Calculated properties

compound, space group, case, functional, remark, result, experimental value
As2Sb2STe5, -, sheet, HSE06@PBE, doubtful, electron affinity χ 4.73 eV, -
vanadium trichloride (VCl3), -, "nanosheet, -1.2% in-plane biaxial strain", PBE, -, electronic density of states near the Fermi level (within about 0.2 eV) 0.999 states/eV per atom; degree of spin polarisation around EF 100 %; maximum spin magnetic moment on a single atom 1.901 μB; E(ε) − E(0) 2.533 meV/atom; mean in-plane 2D stress (positive = tensile) -0.300 N/m, -
cubic LiWO3, #221, -, PBEsol, -, ρ 6.924 g/cm^3; mean nearest-neighbour (NN) spacing 2.087 Å; a 3.854 Å; average distance from the Li site to its 12 nearest neighbors 2.725 Å, -
WMoS3Se, -, "sheet, +1.6% uniaxial strain in its plane, at right angles to a shortest lattice vector", r²SCAN, -, a 3.207 Å; b 5.657 Å; mean nearest-neighbour (NN) spacing 2.429 Å; separation of the outermost nuclei along the surface normal 3.249 Å; shortest bond length from Mo to its first coordination sphere 2.406 Å; maximum first-shell Mo–neighbour separation r_max 2.550 Å, -
antifluorite dicopper selenide, -, -, r²SCAN, -, bulk modulus B 93 GPa, -
InLaNb2O7, I-4m2, -, r²SCAN, -, hole effective mass mh* harmonically averaged over directions 1.618 mₑ, -
PbZnTe2, P3m1, -, PBE+D3, -, V/N 36.1 A^3/atom, -
HfNbCrN3, #156, -, r²SCAN, -, net magnetization 0.41 μB/atom, -
iron dichloride (FeCl2), #225, -, PBEsol, not the ground state; doubtful: it includes the strain energy of another functional's geometry, ΔE relative to R-3m 392.8 meV/atom, -
K2NiF4-type calcium orthosilicate, -, under biaxial strain of -1% in the (110) plane, PBEsol, -, E(ε) − E(0) 2.950 meV/atom; average in-plane stress (tensile positive) -4.150 GPa, -
Hf5N5O2, C2/m, -1% uniaxial strain along [010], PBEsol, -, V/N 11.3 A^3/atom, -
PtSn4, #68, under biaxial strain of -1.2% in the (001) plane, PBE, -, electronic density of states near the Fermi level (within about 0.2 eV) 0.330 states/eV per atom, -
Au2Sn, P63/mmc, -, PBE, -, V/N 21.0 A^3/atom, -
SiGe, P3m1, +1.2% uniaxial strain along [11-20], PBE0, -, calculated minimum direct energy gap 1.704 eV, -
half-Heusler MgCuBi, F-43m, -, r²SCAN, -, electronic density of states near the Fermi level (within about 0.2 eV) 0.151 states/eV per atom; average electron speed at the Fermi level 7.631 10⁵ m/s, -
W2MoReTe8, #6, -, r²SCAN, doubtful: it includes the strain energy of another functional's geometry, formation energy from the elements -0.10 eV atom⁻¹, -
In2AlN2Sb, #44, -, PBEsol, -, lowest zone-centre optic mode frequency (negative when imaginary) 65.96 cm⁻¹, -
LaCuSTe, #14, "biaxially strained by +1.5% in the (010) plane, cell otherwise fixed", r²SCAN, -, me* 0.40 mₑ, -
3R-MoS2, R3m, +1.5% shear strain between [0001] and [11-20], GFN1-xTB (tight binding), doubtful: it relaxed to a cell whose proportions differ from the given one's by over 8%; without LO-TO splitting, highest Γ-point phonon frequency 403 cm⁻¹, "unstrained MoS2 (P63/mmc): highest zone-centre phonon 470 cm⁻¹ (300 K, infrared reflectivity)"
ordered Ge0.5Sn0.5N, #166, 7.5 GPa, MACE-MPA-0 (machine-learned potential), -, V/N 12.9 A^3/atom, -
Cu3Ni, #139, uniaxial [100] strain of -1%, r²SCAN, -, V/N 11.1 A^3/atom, -
WN, P63/mmc, -, AM05, -, electronic density of states near the Fermi level (within about 0.2 eV) 0.303 states/eV per atom, -
ordered Zr0.8Hf0.2O2, #71, -, PBEsol, -, V/N 10.8 A^3/atom, -
GaAl2B3P6, #156, -, LDA, -, V/N 15.4 A^3/atom, -
Cs3AuS, #194, -, PBE, -, calculated minimum direct energy gap 1.863 eV, -
bismuth nickel oxide (BiNiO3), #161, under biaxial strain of +4.5% in the (11-20) plane, PBE, -, V/N 12.3 A^3/atom, -
CdSc2Te4, #82, uniaxial [001] strain of -4.5%, HSEsol, -, calculated band gap 2.22 eV, -
InPO3, #155, -, PBE, -, V/N 12.3 A^3/atom, -
Ba2TiSnO6, #123, -, PBE+U, -, calculated band gap 2.32 eV, -
Cu2O, Pn-3m, +2.4% biaxial strain in the (001) plane, MACE-MPA-0 (machine-learned potential), -, E(ε) − E(0) 2.906 meV/atom; average in-plane stress (tensile positive) 1.459 GPa, -
WReS4, #187, -, rev-vdW-DF2, -, formation energy from the elements -0.67 eV atom⁻¹, -
PdCo3, R-3m, -1.5% biaxial strain in the (0001) plane, PBEsol, -, electronic density of states near the Fermi level (within about 0.2 eV) 1.124 states/eV per atom; average electron speed at the Fermi level 2.958 10⁵ m/s; degree of spin polarisation around EF -70.01 %; maximum spin magnetic moment on a single atom 1.748 μB, -